Computed values

Mg2Zn2SiGeO8 in Imm2 by DFT-PBEsol → electron effective mass 0.30 electron masses
CdSiNSb in P3m1 by DFT (LDA) (remark: doubtful: it includes the strain energy of another functional's geometry) → formation energy 0.01 eV per atom
(001) rock-salt SnAs surface in Fm-3m, slab thickness = 17.1 Å by DFT-PBEsol → mean distance to the nearest neighbour 2.810 Å, distance between the film's outermost nuclei 14.47 Å, shortest distance between two atoms 2.753 Å
KFe2As2 in I4/mmm, neutral As vacancy, 25-atom cell, from the pure elements by SevenNet-0 (machine-learned potential) → formation energy 3.06 eV
GeSi8C3 in P3m1, S incorporated on the C sublattice (S(C)) (site 3 of 3), 1 out of 9 by DFT-PBEsol → lattice constant a 3.479 Å, lattice constant c 17.72 Å, mean distance from the doped site to its 4 nearest neighbours 2.462 Å, change in volume per atom 4.230 %
SrCa2Hg3 in P-3m1 by MACE-MPA-0 (machine-learned potential) → transverse speed of sound in a polycrystal 1.493 km/s, elastic Debye temperature 160.1 K
SrCd2As2 in P-3m1, under +1.2% of biaxial strain in the (0001) plane (on the ordered crystal's own axes) by DFT-PBEsol → lattice constant a 4.495 Å, lattice constant c 7.274 Å; vs experimental value: unstrained SrCd2As2 (P-3m1): a = 4.46, c = 7.42 Å
NaAlSi2O6 jadeite, neutral Si vacancy (V(Si)), supercell of 40 atoms by DFT-PBEsol → net spin moment of the cell 4 μB